Relaxed structures from a DFT study of Re on Pb's site in Pb2ZrTiO6 (R3m)

They can include metastable forms and reference structures, such as a clean host or a free molecule. Learned potentials proposed many of the starting structures, and made any amorphous part.

A periodic cell (O36Pb11ReTi6Zr6, charge +1, atomic moments summing to 3.6 μB), relaxed in r2SCAN:
60
Lattice="5.7339 -6.621 -4.7477 -2.867 8.2762 -4.7477 5.7339 6.621 4.7477" pbc="T T T"
O 4.206 2.354 -7.693
Ti 2.836 1.685 -6.264
O 2.892 3.334 -5.379
O 5.756 -1.686 -5.319
O 4.29 0.758 -5.345
O 7.225 5.82 -5.343
O 1.549 5.954 -5.322
O 4.471 5.706 -5.088
O -1.279 5.848 -5.133
Pb 2.979 -1.476 -4.98
Pb 5.618 3.509 -5.025
Zr 5.727 0.027 -3.884
Zr 2.769 4.93 -3.886
Zr 8.524 4.951 -3.9
O 4.245 -1.096 -3.016
O 6.874 4.034 -2.984
O 1.091 4.216 -3.015
O 7.197 8.949 -2.858
O 4.222 8.997 -2.88
O 7.172 -0.951 -2.765
O 2.91 6.612 -2.768
O 8.568 6.642 -2.832
O 1.423 8.879 -2.847
Pb 5.564 -3.167 -2.563
O 5.289 1.578 -2.611
O 3.986 3.759 -2.645
Pb 8.857 1.701 -2.497
Pb -0.079 6.639 -2.524
Pb 5.655 6.786 -2.517
Re 3.351 1.924 -2.025
Ti 2.837 -1.636 -1.584
Ti 0.057 3.33 -1.567
Ti 8.548 -1.633 -1.507
Ti 5.85 3.382 -1.453
Ti 2.835 8.278 -1.501
O 3.064 0.216 -0.869
O 1.734 2.538 -0.858
O 8.675 -0.011 -0.559
O 7.293 2.593 -0.588
O 5.697 5.012 -0.616
O 2.887 9.935 -0.596
O 4.293 7.448 -0.535
O 7.201 7.423 -0.537
O 10.205 2.437 -0.442
O 1.489 7.438 -0.416
O 4.53 2.556 -0.205
Pb 5.587 10.033 -0.185
Pb 5.684 -0.041 -0.061
Pb 11.353 -0.039 -0.063
Pb 2.951 5.149 -0.138
Zr 2.857 1.666 0.902
Zr 8.586 1.691 0.859
Zr 5.829 6.672 0.87
O 4.235 5.688 1.831
O 7.2 5.567 1.891
O 5.574 8.356 1.912
O 2.87 3.283 2.048
O 4.183 10.618 1.996
O 8.677 3.279 2.086
Pb 5.611 3.451 2.161

A periodic cell (O36Pb11ReTi6Zr6, charge +4, net moment 1 μB), relaxed in HSE06 with forces of up to 0.43 eV/Å left:
60
Lattice="5.7339 -6.621 -4.7477 -2.867 8.2762 -4.7477 5.7339 6.621 4.7477" pbc="T T T"
O 4.201 2.368 -7.643
Ti 2.887 1.701 -6.243
O 2.737 3.328 -5.389
O 5.819 -1.717 -5.275
O 4.269 0.748 -5.311
O 7.163 5.848 -5.244
O 4.292 5.863 -5.231
O 1.335 5.935 -5.117
Pb 2.884 -1.39 -4.951
Pb 5.958 3.153 -4.795
Pb 8.502 8.168 -4.76
Pb 2.882 8.271 -4.738
Zr 2.865 5.084 -4.021
Zr 8.685 4.949 -3.874
Zr 5.649 -0.003 -3.794
O 2.9 1.216 -2.966
O 7.299 -0.808 -2.868
O 7.206 8.887 -2.879
O 1.438 8.954 -2.943
O 4.273 -1.15 -2.821
O 5.911 1.737 -2.849
O 7.028 4.133 -2.827
O 2.825 6.625 -2.77
O 8.529 6.631 -2.804
O 4.195 8.95 -2.833
O 1.587 3.834 -2.749
O 4.15 3.853 -2.735
Pb 5.687 -3.269 -2.597
Pb 8.512 1.454 -2.536
Pb 5.896 6.621 -2.438
Pb 0.071 6.666 -2.397
Re 2.882 2.601 -2.05
Ti 2.857 -2.011 -1.672
Ti -0.196 3.309 -1.474
Ti 5.932 3.354 -1.482
Ti 2.923 8.261 -1.479
Ti 8.616 -1.678 -1.443
O 1.6 2.383 -0.651
O 8.621 0.01 -0.57
O 4.158 2.382 -0.644
O 5.719 4.91 -0.542
O 1.412 7.443 -0.527
O 7.129 7.416 -0.544
O 2.755 9.891 -0.52
O 4.279 12.466 -0.505
O 7.147 2.495 -0.442
O 4.222 7.434 -0.435
O 10.125 2.512 -0.337
Pb 5.803 9.687 -0.072
Pb 2.855 5.3 -0.042
Zr 8.582 1.543 0.86
Zr 5.815 6.61 0.991
Zr 2.833 1.767 1.052
O 7.249 5.476 1.896
O 4.264 5.674 1.918
O 2.828 3.389 2.042
O 5.63 8.334 1.953
O 4.426 10.719 1.98
O 8.704 3.093 2.201
Pb 5.666 3.461 2.298

A periodic cell (O36Pb11ReTi6Zr6, charge +3), relaxed in HSE06 with forces of up to 0.20 eV/Å left:
60
Lattice="5.7339 -6.621 -4.7477 -2.867 8.2762 -4.7477 5.7339 6.621 4.7477" pbc="T T T"
O 4.199 2.383 -7.674
Ti 2.896 1.684 -6.257
O 2.762 3.335 -5.396
O 5.76 -1.693 -5.26
O 4.274 0.77 -5.32
O 4.271 5.846 -5.239
O 7.151 5.831 -5.248
O 1.359 5.913 -5.132
Pb 2.874 -1.417 -4.928
Pb 5.976 3.171 -4.785
Pb 8.493 8.21 -4.75
Pb 2.861 8.161 -4.71
Zr 2.885 4.959 -3.93
Zr 8.681 4.954 -3.859
Zr 5.635 -0.004 -3.793
O 2.909 1.245 -2.978
O 1.406 8.937 -2.963
O 7.286 -0.816 -2.864
O 5.926 1.738 -2.851
O 7.2 8.886 -2.884
O 4.26 -1.123 -2.805
O 7.051 4.129 -2.829
O 2.815 6.624 -2.792
O 8.535 6.642 -2.796
O 4.189 8.943 -2.829
O 1.498 3.9 -2.73
O 4.245 3.934 -2.699
Pb 5.73 -3.273 -2.528
Pb 8.492 1.495 -2.503
Pb 5.892 6.607 -2.426
Pb 0.105 6.669 -2.409
Re 2.884 2.627 -2.08
Ti 2.878 -2.025 -1.654
Ti 5.896 3.357 -1.461
Ti 2.928 8.254 -1.482
Ti 8.593 -1.686 -1.427
Ti -0.17 3.325 -1.441
O 8.614 -0.003 -0.567
O 1.55 2.459 -0.628
O 4.206 2.474 -0.607
O 7.173 2.496 -0.462
O 5.779 4.93 -0.529
O 1.413 7.435 -0.535
O 7.138 7.421 -0.545
O 2.762 9.885 -0.52
O 4.281 12.467 -0.499
O 10.113 2.483 -0.356
O 4.227 7.424 -0.447
Pb 2.857 5.297 -0.014
Pb 5.781 9.714 -0.008
Zr 8.567 1.542 0.863
Zr 2.841 1.802 0.99
Zr 5.828 6.61 0.993
O 7.246 5.488 1.913
O 4.273 5.659 1.911
O 5.621 8.33 1.949
O 2.817 3.385 2.039
O 4.408 10.704 1.976
O 8.688 3.098 2.188
Pb 5.663 3.482 2.303

A periodic cell (O36Pb11ReTi6Zr6, charge +2, net moment 3 μB), relaxed in HSE06 with forces of up to 0.17 eV/Å left:
60
Lattice="5.7339 -6.621 -4.7477 -2.867 8.2762 -4.7477 5.7339 6.621 4.7477" pbc="T T T"
O 4.278 2.34 -7.613
Ti 2.899 1.674 -6.242
O 5.759 -1.643 -5.379
O 2.79 3.329 -5.378
O 4.225 0.809 -5.251
O 4.202 5.871 -5.343
Pb 0.17 3.553 -5.191
O 1.227 5.802 -5.154
O 7.051 5.786 -5.17
Pb 5.878 3.332 -4.807
Pb -2.807 8.188 -4.771
Zr 5.65 0.013 -3.891
Zr 2.983 4.931 -3.874
Zr 8.671 4.954 -3.899
O 4.589 4.166 -2.999
O 4.238 -1.045 -2.854
O 7.222 -0.875 -2.921
O 5.836 1.718 -2.873
O 4.269 8.911 -2.86
O 1.526 8.973 -2.896
O 7.185 8.983 -2.86
O 7.235 3.982 -2.803
O 2.804 6.602 -2.796
O 8.568 6.645 -2.819
O 1.762 3.753 -2.652
O 0.459 1.573 -2.604
Pb 5.916 -3.178 -2.496
Pb 8.291 1.628 -2.496
Pb 5.854 6.711 -2.522
Pb 0.183 6.757 -2.481
Re 2.316 1.982 -1.89
Ti 2.897 -1.6 -1.589
Ti 8.684 -1.649 -1.493
Ti -0.203 3.411 -1.526
Ti 5.68 3.35 -1.538
Ti 2.949 8.305 -1.48
O 2.663 0.217 -0.852
O 3.984 2.54 -0.83
O 8.502 -0.01 -0.569
O 9.948 2.58 -0.573
O 5.712 4.91 -0.56
O 7.196 7.372 -0.567
O 1.443 7.46 -0.557
O 2.903 9.922 -0.586
O 4.194 12.552 -0.577
O 6.986 2.419 -0.481
O 1.328 2.504 -0.375
O 4.273 7.436 -0.45
Pb 8.477 5.16 -0.228
Pb 2.837 5.158 -0.089
Pb 5.894 -0.063 -0.047
Zr 8.621 1.663 0.831
Zr 5.74 6.668 0.876
Zr 2.933 1.676 0.978
O 7.217 5.522 1.733
O 4.564 10.675 1.777
O 2.8 3.367 1.974
O 4.277 5.71 1.955
O 8.484 3.218 2.123
Pb 5.924 3.476 2.201

A periodic cell (O36Pb11ReTi6Zr6, charge +1, net moment 4 μB), relaxed in HSE06 with forces of up to 0.17 eV/Å left:
60
Lattice="5.7339 -6.621 -4.7477 -2.867 8.2762 -4.7477 5.7339 6.621 4.7477" pbc="T T T"
O 4.294 2.31 -7.607
Ti 2.888 1.681 -6.237
O 5.745 -1.618 -5.368
O 2.807 3.325 -5.383
O 4.246 0.797 -5.282
O 4.233 5.859 -5.34
O 7.067 5.771 -5.183
Pb 0.127 3.583 -5.114
O 1.231 5.798 -5.142
Pb 5.9 3.372 -4.821
Pb 2.975 8.206 -4.759
Pb -2.825 8.255 -4.76
Zr 5.632 0.037 -3.878
Zr 2.975 4.912 -3.879
Zr 8.71 4.953 -3.871
O -1.143 4.049 -2.962
O 4.621 4.204 -3.004
O 4.25 -1.065 -2.858
O 7.21 -0.889 -2.934
O 5.872 1.739 -2.875
O 4.261 8.912 -2.865
O 1.504 8.985 -2.939
O 7.22 8.992 -2.891
O 7.263 3.982 -2.803
O 2.831 6.608 -2.823
O 8.592 6.638 -2.817
O 1.769 3.751 -2.652
Pb 5.904 -3.174 -2.552
O 0.462 1.562 -2.604
Pb 8.318 1.668 -2.478
Pb 5.814 6.679 -2.509
Pb 0.115 6.781 -2.471
Re 2.38 1.927 -2.004
Ti 2.895 -1.605 -1.591
Ti 8.669 -1.651 -1.475
Ti 5.666 3.336 -1.537
Ti 2.931 8.296 -1.483
Ti -0.132 3.383 -1.435
O 2.673 0.196 -0.867
O 4.002 2.537 -0.846
O 8.525 -0.01 -0.574
O 9.912 2.59 -0.579
O 5.72 4.912 -0.575
O 7.193 7.361 -0.588
O 1.441 7.46 -0.572
O 2.902 9.91 -0.587
O 4.221 12.509 -0.581
O 6.99 2.423 -0.481
O 4.276 7.434 -0.469
O 1.191 2.553 -0.22
Pb 8.476 5.15 -0.233
Pb 2.806 5.14 -0.069
Zr 8.605 1.665 0.848
Zr 2.878 1.704 0.921
Zr 5.742 6.669 0.878
O 7.207 5.499 1.732
O 4.285 5.705 1.941
O 2.834 3.37 1.968
O 8.505 3.219 2.115
Pb 5.877 3.487 2.224

A periodic cell (O36Pb11ReTi6Zr6, net moment 3 μB), relaxed in HSE06:
60
Lattice="5.7339 -6.621 -4.7477 -2.867 8.2762 -4.7477 5.7339 6.621 4.7477" pbc="T T T"
O 4.286 2.563 -7.497
Pb 2.802 4.749 -7.269
Ti 2.838 1.584 -6.24
O 4.31 0.898 -5.352
O 5.563 -1.608 -5.297
O 2.905 3.344 -5.29
O 4.44 5.775 -5.299
O 7.267 5.913 -5.332
O 1.505 5.966 -5.257
Pb 3.053 -1.781 -4.893
Pb 5.398 3.228 -4.925
Zr 5.854 -0.045 -4.001
Zr 8.5 4.914 -3.9
Zr 2.746 4.892 -3.844
O 4.14 -0.68 -2.918
O 5.564 1.809 -2.906
O 4.419 4.263 -2.916
O 8.692 6.761 -2.901
O 1.607 9.122 -2.921
O 7.335 9.157 -2.894
O 3.05 -3.199 -2.844
O 7.206 -0.832 -2.782
O 1.308 4.185 -2.716
O 7.089 4.16 -2.72
O 2.976 6.675 -2.718
O 4.333 9.159 -2.708
Pb -0.223 6.379 -2.611
Pb 8.851 1.461 -2.539
Pb 5.483 6.503 -2.517
Re 3.997 1.035 -1.882
Ti 2.799 -1.764 -1.537
Ti 8.606 -1.714 -1.541
Ti 0.081 3.234 -1.501
Ti 5.818 3.383 -1.532
Ti 2.824 8.231 -1.537
O 4.154 2.623 -0.651
O 8.719 0.028 -0.564
O 2.747 0.068 -0.633
O 9.933 2.602 -0.589
O 5.566 5.01 -0.552
O 7.184 7.467 -0.552
O 1.473 7.513 -0.5
O 4.313 7.586 -0.505
O 2.897 9.975 -0.547
O 4.413 12.393 -0.494
O 7.021 2.538 -0.445
O 1.259 2.594 -0.331
Pb 5.47 9.764 -0.179
Pb 5.893 -0.191 -0.144
Pb 3.061 4.901 -0.123
Zr 8.596 1.628 0.84
Zr 2.836 1.629 0.86
Zr 5.883 6.604 0.9
O 4.189 5.903 1.825
O 3.039 3.442 1.867
O 7.17 5.571 1.934
O 5.624 8.385 1.938
O 4.359 10.832 1.854
Pb 5.646 3.13 2.219
Pb 5.631 6.511 4.655

A periodic cell (O36Pb11ReTi6Zr6, charge -1, net moment 2 μB), relaxed in HSE06 with forces of up to 0.29 eV/Å left:
60
Lattice="5.7339 -6.621 -4.7477 -2.867 8.2762 -4.7477 5.7339 6.621 4.7477" pbc="T T T"
O 4.29 2.5 -7.54
Pb 2.777 4.782 -7.237
Ti 2.823 1.599 -6.243
O 4.32 0.909 -5.366
O 5.541 -1.609 -5.34
O 2.904 3.345 -5.312
O 4.444 5.767 -5.266
O 1.513 5.934 -5.287
O 7.261 5.937 -5.319
Pb 5.439 3.226 -4.978
Pb 3.044 8.108 -4.826
Zr 5.83 -0.067 -3.974
Zr 8.505 4.919 -3.9
Zr 2.757 4.915 -3.845
O 5.709 1.802 -3.006
O 1.581 9.09 -2.97
O 3.084 -3.177 -2.87
O 4.163 -0.631 -2.868
O 4.414 4.176 -2.929
O 8.677 6.761 -2.885
O 7.345 9.158 -2.898
O 7.204 -0.864 -2.787
O 1.292 4.14 -2.78
O 7.088 4.241 -2.726
O 2.982 6.629 -2.698
O 4.293 9.162 -2.706
Pb 8.857 1.492 -2.524
Pb 5.586 6.334 -2.525
Pb -0.183 6.539 -2.52
Re 4.155 1.13 -1.87
Ti 2.806 -1.72 -1.554
Ti 5.711 3.204 -1.575
Ti 8.597 -1.718 -1.534
Ti 0.069 3.261 -1.494
Ti 2.864 8.227 -1.5
O 2.834 0.112 -0.693
O 8.703 0.038 -0.551
O 9.922 2.596 -0.593
O 4.103 2.693 -0.554
O 5.522 5.072 -0.555
O 1.426 7.466 -0.588
O 2.795 9.982 -0.576
O 7.179 7.488 -0.544
O 4.424 12.43 -0.511
O 7.063 2.544 -0.416
O 4.247 7.62 -0.429
O 1.237 2.598 -0.335
Pb 8.671 4.742 -0.202
Pb 11.362 -0.097 -0.069
Pb 3.083 4.953 -0.115
Pb 5.544 9.816 -0.054
Zr 2.831 1.637 0.825
Zr 8.569 1.613 0.866
Zr 5.866 6.589 0.889
O 4.187 5.883 1.847
O 4.334 10.747 1.815
O 3.023 3.418 1.928
O 7.186 5.565 1.901
O 5.626 8.376 1.944
Pb 5.616 3.114 2.226

A periodic cell (O36Pb11ReTi6Zr6, charge -2, net moment 1 μB), relaxed in HSE06:
60
Lattice="5.7339 -6.621 -4.7477 -2.867 8.2762 -4.7477 5.7339 6.621 4.7477" pbc="T T T"
O 2.997 0.17 -7.65
O 1.627 2.545 -7.652
O 4.305 2.625 -7.54
Ti 2.835 1.598 -6.246
O 5.546 -1.592 -5.276
O 4.328 0.935 -5.341
O 2.92 3.35 -5.309
O 4.463 5.756 -5.292
O 7.288 5.916 -5.343
O 1.467 5.987 -5.226
Pb 5.428 3.241 -5.005
Zr 2.727 4.911 -3.882
Zr 8.51 4.923 -3.872
Zr 5.749 -0.002 -3.824
O 5.64 1.911 -2.967
O 4.027 -0.755 -2.896
O 4.402 4.247 -2.948
O 1.571 9.043 -2.867
O 7.214 -0.841 -2.765
Pb 5.818 -3.643 -2.667
O 1.323 4.173 -2.722
O 7.083 4.247 -2.71
O 2.974 6.622 -2.641
O 4.35 9.199 -2.619
Pb 8.871 1.465 -2.527
Pb -0.171 6.425 -2.452
Pb 5.474 6.378 -2.543
Re 4.128 0.996 -1.807
Ti 8.605 -1.749 -1.579
Ti 5.732 3.267 -1.58
Ti 2.858 -1.69 -1.542
Ti 0.084 3.252 -1.515
Ti 2.774 8.215 -1.5
O 2.645 0.015 -0.656
O 8.767 0.032 -0.582
O 9.941 2.608 -0.569
O 4.163 2.702 -0.616
O 5.523 5.065 -0.585
O 4.379 12.309 -0.59
O 7.038 2.514 -0.459
O 1.445 7.481 -0.476
O 7.209 7.493 -0.548
O 2.865 9.951 -0.49
O 4.286 7.612 -0.441
O 1.262 2.601 -0.34
Pb 5.388 9.813 -0.261
Pb 5.928 -0.152 -0.174
Pb 8.74 4.742 -0.164
Pb 3.024 4.958 -0.119
Zr 2.968 1.588 0.753
Zr 5.852 6.622 0.848
Zr 8.566 1.605 0.85
O 4.181 5.88 1.812
O 2.988 3.433 1.871
O 8.73 3.4 1.858
O 7.086 5.531 1.902
O 4.361 10.815 1.868
O 5.619 8.362 1.985
Pb 5.8 3.315 2.287
Pb 5.66 6.525 4.636

A periodic cell (O36Pb11ReTi6Zr6, charge -3), relaxed in HSE06 with forces of up to 0.17 eV/Å left:
60
Lattice="5.7339 -6.621 -4.7477 -2.867 8.2762 -4.7477 5.7339 6.621 4.7477" pbc="T T T"
O 4.261 2.537 -7.629
Ti 2.824 1.628 -6.224
O 4.343 0.905 -5.392
O 5.558 -1.62 -5.33
O 2.963 3.322 -5.322
O 1.404 5.821 -5.259
O 4.398 5.752 -5.335
O 7.207 5.815 -5.335
Pb 5.533 3.322 -4.901
Zr 5.765 -0.021 -3.867
Zr 2.782 4.943 -3.869
Zr 8.515 4.98 -3.867
O 4.009 -0.783 -3.023
O 5.561 1.864 -3.003
O 4.444 4.237 -2.972
O 8.687 6.751 -2.877
O 7.313 9.117 -2.867
O 7.196 -0.889 -2.824
O 1.304 4.094 -2.81
O 7.1 4.132 -2.76
O 1.524 8.983 -2.838
O 2.958 6.576 -2.681
Pb 6.061 -3.502 -2.585
O 4.324 9.154 -2.591
Pb 8.893 1.668 -2.51
Pb 5.469 6.389 -2.468
Pb -0.041 6.695 -2.39
Re 4.092 0.921 -1.787
Ti 2.996 -1.563 -1.573
Ti 8.668 -1.671 -1.538
Ti 5.707 3.178 -1.546
Ti 0.081 3.306 -1.513
Ti 2.863 8.317 -1.461
O 4.048 2.719 -0.689
O 2.563 0.049 -0.608
O 8.727 0.002 -0.608
O 9.88 2.599 -0.582
O 5.565 5.003 -0.573
O 4.35 12.253 -0.576
O 7.035 2.488 -0.456
O 1.41 7.428 -0.535
O 4.249 7.465 -0.453
O 7.221 7.467 -0.508
O 2.818 9.872 -0.452
O 1.196 2.554 -0.352
Pb 5.913 -0.08 -0.225
Pb 8.676 4.737 -0.188
Pb 5.539 10.157 -0.158
Pb 3.031 5.02 -0.105
Pb 0.1 0.071 -0.037
Zr 3.018 1.614 0.777
Zr 8.592 1.582 0.905
Zr 5.825 6.663 0.854
O 8.616 3.396 1.827
O 4.198 5.744 1.823
O 4.321 10.679 1.823
O 2.832 3.384 1.86
O 7.078 5.568 1.928
O 5.573 8.302 2.031
Pb 5.957 3.474 2.269

A periodic cell (O36Pb11ReTi6Zr6, charge +5, net moment 2 μB), relaxed in HSE06:
60
Lattice="5.7339 -6.621 -4.7477 -2.867 8.2762 -4.7477 5.7339 6.621 4.7477" pbc="T T T"
O 4.131 2.542 -7.646
Ti 2.924 1.64 -6.263
O 2.639 3.38 -5.387
Pb 3.022 -1.465 -5.265
O 7.206 5.855 -5.312
O 5.581 -1.718 -5.183
O 4.202 0.889 -5.23
O 1.4 6.136 -5.205
O 4.617 -4.291 -5.122
O 4.342 5.803 -5.108
Pb 5.934 3.16 -4.912
Pb 2.991 7.981 -4.893
Zr 8.6 4.994 -3.968
Zr 5.798 -0.099 -3.938
Zr 2.816 4.845 -3.864
O 1.084 4.224 -2.933
O 6.912 4.17 -2.923
O 7.152 8.946 -2.876
O 3.146 -3.244 -2.76
O 5.58 1.756 -2.794
O 1.411 8.904 -2.791
O 4.234 9.047 -2.787
O 7.121 -0.868 -2.66
Pb 8.757 1.391 -2.688
O 3.937 3.579 -2.683
O 2.79 6.567 -2.722
O 8.51 6.6 -2.695
Pb 5.714 -3.52 -2.603
O 9.801 4.017 -2.563
Pb 0.293 6.571 -2.592
O 3.999 -0.165 -2.544
Pb 5.887 6.763 -2.543
Re 3.734 1.698 -2.123
Ti -0.223 3.333 -1.702
Ti 2.819 -1.887 -1.647
Ti 8.503 -1.707 -1.471
Ti 6.007 3.416 -1.488
Ti 2.97 8.325 -1.528
O 2.019 2.311 -1.075
O 2.302 0.904 -0.919
O 7.354 2.701 -0.555
O 5.609 4.955 -0.553
O 8.633 0.001 -0.535
O 4.5 2.287 -0.491
O 4.198 7.414 -0.479
O 7.119 7.501 -0.52
O 2.731 9.887 -0.495
O 4.386 12.346 -0.491
O 1.388 7.458 -0.395
Pb 3.125 5.177 -0.235
Pb 5.893 9.754 -0.246
Pb 11.242 0.018 -0.137
Zr 8.583 1.64 0.801
Zr 5.87 6.62 0.911
Zr 2.936 1.693 1.066
O 4.184 5.788 1.842
O 5.571 8.384 1.876
O 2.869 3.403 1.987
O 7.142 5.531 1.981
Pb 5.646 3.527 2.243

A periodic cell (O36Pb11ReTi6Zr6, charge +1, net moment 2 μB), relaxed in HSE06 with forces of up to 0.17 eV/Å left:
60
Lattice="5.7339 -6.621 -4.7477 -2.867 8.2762 -4.7477 5.7339 6.621 4.7477" pbc="T T T"
O 4.292 2.308 -7.585
Ti 2.897 1.688 -6.247
O 5.738 -1.652 -5.353
O 2.813 3.321 -5.359
O 4.227 0.788 -5.259
O 4.231 5.845 -5.35
Pb 0.114 3.588 -5.177
O 7.078 5.758 -5.217
O 1.249 5.772 -5.147
Pb 5.868 3.348 -4.825
Pb 2.971 8.215 -4.755
Zr 5.65 0.007 -3.893
Zr 8.68 4.956 -3.903
Zr 2.949 4.904 -3.846
O 4.607 4.19 -3.004
O 7.24 -0.857 -2.918
O 5.835 1.73 -2.899
O 4.269 8.926 -2.862
O 1.506 8.965 -2.941
O 7.225 9.01 -2.884
O 4.261 -1.05 -2.837
O 7.262 3.968 -2.828
O 2.85 6.622 -2.824
O 8.572 6.633 -2.822
O 0.426 1.594 -2.571
O 1.791 3.785 -2.57
Pb 5.91 -3.192 -2.497
Pb 8.303 1.645 -2.489
Pb 5.793 6.669 -2.477
Pb 0.12 6.816 -2.485
Re 2.338 1.973 -1.774
Ti 2.9 -1.612 -1.594
Ti 8.655 -1.659 -1.491
Ti 5.694 3.341 -1.543
Ti -0.183 3.396 -1.511
Ti 2.928 8.308 -1.499
O 2.692 0.143 -0.821
O 4.09 2.554 -0.812
O 8.553 -0.025 -0.571
O 9.892 2.598 -0.604
O 5.758 4.93 -0.589
O 7.191 7.384 -0.574
O 1.44 7.454 -0.578
O 2.901 9.912 -0.602
O 4.221 12.496 -0.595
O 7.008 2.407 -0.502
O 4.277 7.434 -0.466
O 1.172 2.461 -0.295
Pb 8.469 5.151 -0.239
Pb 2.865 5.179 -0.062
Pb 2.876 14.838 -0.004
Zr 8.612 1.669 0.829
Zr 2.884 1.699 0.864
Zr 5.769 6.717 0.903
O 7.224 5.533 1.739
O 4.577 10.674 1.754
O 2.806 3.387 1.922
O 4.304 5.701 1.931
O 8.511 3.223 2.098
Pb 5.851 3.51 2.203

A periodic cell (O36Pb11ReTi6Zr6, charge +5), relaxed in HSE06 with forces of up to 0.20 eV/Å left:
60
Lattice="5.7339 -6.621 -4.7477 -2.867 8.2762 -4.7477 5.7339 6.621 4.7477" pbc="T T T"
O 4.242 2.39 -7.667
Ti 2.899 1.807 -6.267
O 4.308 0.783 -5.464
O 5.763 -1.55 -5.27
O 2.778 3.371 -5.333
O 4.233 5.917 -5.177
O 7.057 5.883 -5.167
Pb 6.15 3.458 -5.11
O 1.293 6.015 -5.11
Pb 2.9 -1.346 -4.989
Zr 2.752 5.155 -4.14
Zr 5.56 0.237 -3.846
O 3.482 1.408 -3.211
Pb 8.52 1.436 -2.975
O 4.211 -1.086 -2.898
O -1.105 4.041 -2.861
O 8.522 6.68 -2.873
O 7.149 8.995 -2.77
Pb 5.945 -3.003 -2.701
O 7.049 -0.8 -2.723
O 7.058 4.169 -2.732
Pb 6.094 6.618 -2.723
O 1.413 9.043 -2.717
O 4.237 9.083 -2.671
O 0.77 1.656 -2.631
O 2.346 3.774 -2.556
O 2.841 6.574 -2.556
O 5.939 1.743 -2.535
Pb 0.02 6.861 -2.484
Re 2.447 1.989 -2.015
Ti 2.843 -1.786 -1.716
Ti 2.956 8.22 -1.629
Ti 8.735 -1.586 -1.538
Ti 5.968 3.305 -1.442
Ti -0.196 3.476 -1.299
O 2.566 0.495 -0.896
O 3.935 2.64 -0.817
O 5.46 4.992 -0.608
O 7.173 7.411 -0.576
Pb 5.791 9.707 -0.559
Pb 6.025 0.012 -0.516
O 8.421 0.063 -0.491
O 2.76 10.038 -0.49
O 4.226 12.641 -0.485
O 1.376 2.732 -0.383
O 9.989 2.697 -0.355
Pb 2.81 5.071 -0.369
O 1.421 7.611 -0.305
O 4.253 7.667 -0.271
O 7.013 2.659 -0.184
Pb 2.981 14.744 -0.103
Zr 5.75 6.497 0.727
Zr 8.658 1.632 0.817
Zr 3.097 11.549 0.902
Zr 2.905 1.762 0.967
O 7.188 5.479 1.754
O 4.199 5.917 2.018
O 2.822 3.42 2.066
Pb 5.917 3.294 2.231
O 8.519 3.197 2.264

A periodic cell (O36Pb11ReTi6Zr6, charge +1), relaxed in HSE06:
60
Lattice="5.7339 -6.621 -4.7477 -2.867 8.2762 -4.7477 5.7339 6.621 4.7477" pbc="T T T"
O 4.352 2.266 -7.515
O 3.071 -0.08 -7.317
Ti 2.804 1.668 -6.359
O 5.79 -1.725 -5.337
O 4.275 5.783 -5.285
O 3.052 3.311 -5.199
Pb 5.683 3.625 -5.21
O 1.266 5.668 -5.09
O 7.04 5.715 -5.101
O 3.849 1.007 -4.617
Zr 2.859 5.082 -3.952
Zr 5.592 0.14 -3.864
Re 2.189 2.007 -3.947
Zr 8.608 5.019 -3.852
O 0.552 1.554 -2.965
O 7.179 -0.976 -2.907
O 1.744 3.644 -2.928
O 4.588 4.201 -2.859
Pb -0.015 6.913 -2.935
O 1.491 8.953 -2.826
O 4.28 8.951 -2.796
O 7.257 8.961 -2.777
O 4.355 -1.024 -2.658
O 2.894 6.58 -2.66
Pb 5.941 -3.018 -2.644
O 5.919 1.654 -2.648
Pb 8.385 1.857 -2.554
O 7.351 3.972 -2.608
Pb 5.438 6.811 -2.571
Ti 2.916 -1.557 -1.626
Ti 5.609 3.364 -1.632
Ti 8.67 -1.589 -1.467
Ti -0.029 3.353 -1.533
Ti 2.742 8.357 -1.526
O 10.107 2.396 -0.622
O 8.525 -0.091 -0.466
O 5.879 4.877 -0.458
O 4.221 7.349 -0.452
O 7.182 7.253 -0.461
O 1.374 7.4 -0.477
O 2.813 9.851 -0.486
O 4.243 12.342 -0.501
O 2.769 -0.155 -0.369
O 7.208 2.378 -0.424
O 4.433 2.473 -0.445
Pb 8.31 5.012 -0.384
Pb 5.575 10.229 -0.443
O 1.297 2.416 -0.326
Pb 2.573 5.278 -0.266
Pb 0.278 0.249 -0.236
Pb 5.856 0.361 -0.242
Zr 2.927 1.791 0.732
Zr 8.68 1.693 0.838
Zr 5.584 6.504 0.814
O 4.552 10.563 1.809
O 7.214 5.543 1.947
O 4.265 5.636 2.045
O 2.802 3.235 2.11
O 8.569 3.261 2.054
Pb 5.934 3.478 2.208
